Calculated properties

We ran HSE06 on polar orthorhombic (Pca21) Hf0.5Zr0.5O2 with Y on 3.12% of the cation sites and Ta on 3.12% of the cation sites (stress-free, one quasi-random Hf15Zr15YTaO64 cell) (remark: not checked against measurements) and found that its cell length a is 5.261 angstrom, its unit-cell edge b is 5.050 angstrom and its lattice constant c is 5.078 angstrom.
When the (21-30) 180° domain wall in wurtzite Ga0.685Sc0.315N (IDB* inversion domain boundary, kinks every 2½ unit cells, wall step by motion of these kinks, one realization of random disorder on 216 sites) is calculated with r2SCAN+rVV10, the lattice parameter a of a single domain is 3.287 angstrom and the c (single domain) is 5.211 angstrom.
We ran r2SCAN+rVV10 on TiO2 (rutile phase, 8-f.u. supercell, 2 Ti replaced with Zr) (stress-free P1 structure, single quasirandom configuration, undistorted rutile axes chosen so that a ≤ b) (remark: not checked against measurements) and found that its a-axis length is 4.662 angstrom, its cell parameter along the b axis is 4.663 angstrom, its lattice parameter c is 3.029 angstrom, its volume per formula unit is 32.92 Å³ and its maximum deviation of the cell angles from 90° is 0.2 degrees.
We ran PBEsol on Ce-doped polar orthorhombic (Pca2_1) HfO2 with Ce on 6.25% of cation sites, the dopants filling adjacent cation planes normal to the polar phase's c axis in turn (fully relaxed Hf30Ce2O64 supercell) and found that its cell length a is 5.248 angstrom, its unit-cell edge b is 5.047 angstrom and its lattice constant c is 5.069 angstrom.
We ran PBEsol on planar-constrained hexagonal h-Al0.67Sc0.33N with 12.5% of the cations replaced by Y (stress-free, Al26Sc16Y6N48 SQS supercell, one configuration) (remark: not checked against measurements) and found that its cell length a is 3.514 angstrom and its lattice constant c is 4.406 angstrom.
We ran r2SCAN+rVV10 on wurtzite Al0.83Sc0.17N with Gd on 4.17% of the cation sites (stress-free, one quasi-random Al38Sc8Gd2N48 cell) (remark: not checked against measurements) and found that its cell length a is 3.209 angstrom and its lattice constant c is 5.042 angstrom.
Measurements on Au2ZrIn (Fm-3m) find a = 6.73 Å (diffraction). When Heusler Au2ZrIn in Fm-3m is calculated with RPBE, the cell length a is 6.876 angstrom.
We ran r2SCAN on B3-type Ga0.75Sc0.25N with Gd at 2.08% cation-site occupancy (stress-free, Ga35Sc12GdN48 SQS supercell, one configuration) (remark: not checked against measurements) and found that its cell length a is 4.610 angstrom.
When perovskite-type SrTiO3 in which calcium replaces 4 of the strontium atoms in 8 formula units (one quasi-random cell, (001) film at -2% biaxial strain, space group P42mc, pseudocubic axes a ≤ b) is calculated with PBEsol (remark: not checked against measurements; for one orientation of the dopants), the a-axis length is 3.786 angstrom, the cell parameter along the b axis is 3.786 angstrom, the lattice parameter c is 4.014 angstrom and the volume per formula unit is 57.52 Å³.
We ran r2SCAN on calcium-doped ZrO2 in the polar Pca2_1 phase, Ca on 3.12% of cation sites with compensating V_O on 1.56% of O sites ((111) film, +3% biaxial strain, one Zr31CaO63 SQS) (remark: not checked against measurements) and found that its cell length a is 5.352 angstrom, its unit-cell edge b is 5.141 angstrom and its lattice constant c is 5.156 angstrom.
We ran PBEsol on wurtzite Al0.67Sc0.33N with Be on 12.5% of the cation sites and compensating vacancies on 4.17% of the N sites (stress-free, one quasi-random Al26Sc16Be6N46 cell) (remark: not checked against measurements) and found that its cell length a is 3.280 angstrom and its lattice constant c is 4.817 angstrom.
When wurtzite GaN alloyed with La at 16.7% of the cation sites ((0001) film, -3% biaxial strain, one Ga40La8N48 SQS) is calculated with PBEsol (remark: not checked against measurements), the cell length a is 3.217 angstrom and the lattice constant c is 5.451 angstrom.
We ran r2SCAN+rVV10 on rock salt AlN with Zr on 6.25% of the cation sites and compensating vacancies on 2.08% of the cation sites (stress-free, one quasi-random Al44Zr3N48 cell) (remark: not checked against measurements) and found that its cell length a is 4.087 angstrom.
When wurtzite AlN alloyed with B at 16.7% of the cation sites (stress-free, Al40B8N48 SQS supercell, one configuration) is calculated with r2SCAN+rVV10 (remark: not checked against measurements), the cell length a is 3.018 angstrom and the lattice constant c is 4.843 angstrom.
We ran PBEsol on polar orthorhombic (Pca2_1) Hf0.5Zr0.5O2, La on 3.12% of cation sites, Al on 3.12% of cation sites, compensating O vacancies on 1.56% of O sites (stress-free, Hf15Zr15LaAlO63 SQS supercell, one configuration) (remark: not checked against measurements) and found that its cell length a is 5.241 angstrom, its unit-cell edge b is 5.024 angstrom and its lattice constant c is 5.075 angstrom.
When polar o-HfO2 co-doped on the cation sublattice with Y (12.5%) and Ta (12.5%) (stress-free, Hf24Y4Ta4O64 SQS supercell, one configuration) is calculated with r2SCAN+rVV10 (remark: not checked against measurements), the cell length a is 5.246 angstrom, the unit-cell edge b is 5.041 angstrom and the lattice constant c is 5.068 angstrom.